KMnO2 (Pmn21); PBE0; calculated direct band gap: 4.66 eV; volumetric mass density: 3.91 g/cm^3
Gd1 Ir3 Ni2 (P6/mmm, no. 191); DFT (r2SCAN); maximum local moment m_max: 7.03 μB; volume magnetization μ_0M: 0.85 T; absolute value of the spin polarization at E_F: 1 %; energetic preference for ferromagnetism over the lowest-lying alternative ordering: 3 meV per magnetic atom
H8 Mg1 Ti10 (R3̄m, no. 166); DFT-PBE; average volume per atom: 11 Å^3/atom
Cs1 P1 Rb2 (Cmcm, no. 63); r2SCAN+rVV10; average volume per atom: 36 Å^3/atom
Fe4 Sc1 Ti1 (P3̄m1, no. 164); DFT-PBE; maximum local moment m_max: 1.81 μB; volume magnetization μ_0M: 0.79 T; absolute value of the spin polarization at E_F: 20 %; energetic preference for ferromagnetism over the lowest-lying alternative ordering: 30 meV per magnetic atom
Sr3As2S (P-62m); DFT-PBE; average volume per atom: 31 Å^3/atom
KNb3O6 (Immm); DFT (r2SCAN); volumetric mass density: 5.49 g/cm^3; energy above the convex hull of competing phases: 19 meV atom⁻¹; atomisation energy per atom: 6.39 eV/atom; D(E_F): 0.19 per eV per atom
Ga1 Li1 Pd1 Ti1 (F4̄3m, no. 216); hybrid DFT (HSE06); average volume per atom: 14 Å^3/atom
Cs2 In3 Sb3 Te1 (Cm, no. 8); r2SCAN+rVV10; bulk modulus: 19 GPa
NaBC (R3m); r2SCAN+rVV10; average volume per atom: 10 Å^3/atom
ThPt2Ge2 (I4/mmm); DFT (r2SCAN); formation energy from the elements: -0.9 eV/atom
NdScO₃ (neodymium scandate) (Cmcm, no. 63); DFT (r2SCAN); volumetric mass density: 6.19 g/cm^3 [experiment: NdScO3 (perovskite, Pnma): density = 6.122 g/cm³ (from unit-cell volume)]
O5 Tl1 V2 (Pmmn, no. 59); DFT (r2SCAN); formation energy from the elements: -2.3 eV/atom
As1 K1 Zn1 (P6₃/mmc, no. 194), gap: HSE06, wavelength: 800, thickness: 500; an independent-particle absorption spectrum (r2SCAN+rVV10, shifted to HSE06's gap); calculated offset of the absorption edge above E_g: 0.02 eV; polarization-dependent absorption edge shift: 1.58 eV; α(800 nm): 3.85 per μm; maximum theoretical power conversion efficiency (PCE) of a solar absorber layer 500 nm thick: 31.9 %
Li1 Np1 O3 (Cmcm, no. 63); DFT (r2SCAN); maximum local moment m_max: 1.78 μB; volume magnetization μ_0M: 0.00 T
C2 Fe1 Y3 (Pmmm, no. 47); DFT (r2SCAN); formation energy from the elements: -0.3 eV/atom
Li2 Ni1 O4 Tc1 (P2/c, no. 13); r2SCAN+U; average volume per atom: 9 Å^3/atom
Li2CrH7 (I4/mmm); DFT (r2SCAN); average volume per atom: 7 Å^3/atom
ScZnAsS (P63mc); DFT (r2SCAN); formation energy from the elements: -1.3 eV/atom
laurite (ruthenium disulphide); DFT (r2SCAN); calculated band gap: 0.9 eV [experiment: band gap = 1.3 eV]
AuCl₃ (gold trichloride) (P2₁/c, no. 14); r2SCAN+rVV10; calculated direct band gap: 1.50 eV
Lu1 Pt1 Sn1 (F4̄3m, no. 216); DFT-PBEsol; volumetric mass density: 11.92 g/cm^3; D(E_F): 0.88 per eV per atom
I4 Li1 Mg1 Rb1 (I4̄, no. 82), compare: mixture; PBEsol against the same mixture; E(compound) − E(competing-phase mixture) in PBEsol: 20 meV atom⁻¹
Pt1 Si1 V1 (Pnma, no. 62); DFT (r2SCAN); rigidity modulus: 102 GPa; modulus of elasticity in tension: 257 GPa
KV2O4 (C2/m); DFT (r2SCAN); average volume per atom: 13 Å^3/atom
HoCuSi (P63/mmc); DFT-PBE (remark: 4f moments left out); magnetization M: 0.0 Bohr magnetons per atom [experiment: saturation moment per atom = 3.157 μB (in a saturating field, magnetization)]
Cl1 Gd1 O3 Ti1 (C2/m, no. 12); DFT (r2SCAN) (remark: the magnetic order is undecided); maximum local moment m_max: 6.82 μB; volume magnetization μ_0M: 0.00 T; energetic preference for ferromagnetism over the lowest-lying alternative ordering: 0.0 meV per magnetic atom
Ag5 Se3 Tl1 (Cmcm, no. 63); DFT-PBE; formation energy from the elements: -0.1 eV/atom
NbOCl₂ (niobium oxydichloride) (C2, no. 5); DFT-PBE; formation energy from the elements: -1.9 eV/atom
Ag1 Cs2 F6 Ga1 (Fm3̄m, no. 225); r2SCAN+rVV10; magnetization M: 0.0 Bohr magnetons per atom
Ba2 Pt1 Se6 Ti1 (P3̄m1, no. 164); r2SCAN+rVV10; average volume per atom: 26 Å^3/atom
BaAl2O(BO3)2 (R32); DFT (r2SCAN); average volume per atom: 15 Å^3/atom